With AM05, we obtain for Ag2CuNi (space group P4/mmm) (at 16 GPa) a D(E) averaged from about 0.2 eV below to about 0.2 eV above EF of 0.516 states/eV per atom. Calculations on Ca2SbH (space group P-6m2) (at 6 GPa) with PBEsol yield an average electron effective mass of 1.12 mₑ. In the lab, Al3Ni (ε, Pnma) shows a formation enthalpy of -150.7 kJ/mol. Calculations on Al3Ni (space group Pm-3m) with SevenNet-0 (machine-learned potential) yield a formation energy from the elements of -0.2 eV/atom. Calculations on Ru3Rh (space group P-6m2) (-0.5% biaxial strain in the (0001) plane) with PBEsol yield a V/N of 13 Å^3/atom. Experimentally, SiO2 (P42/mnm) has an optical gap of 8.75 eV (single crystal, 290 K, optical absorption threshold). With r2SCAN, we obtain for quartz (SiO2) (space group P3121) a calculated minimum direct band gap of 6.887 eV. With r2SCAN, we obtain for Ga2AlP3 (space group I-4m2) a directionally averaged hole effective mass (harmonic mean) of 0.272 mₑ, a shear modulus (VRH average) of 55.52 GPa, a VRH-averaged elastic modulus E of 137.8 GPa, an elastic constant C11 of 172.8 GPa and an elastic constant C12 of 30.65 GPa. Calculations on HgZnSeTe (space group P3m1) with SevenNet-l3i5 (machine-learned potential) (remark: without LO-TO splitting) yield a top zone-centre optical mode of 165 cm-1. With PBEsol, we obtain for CeFeCoGe2 (space group I-4m2) a V/N of 16 Å^3/atom.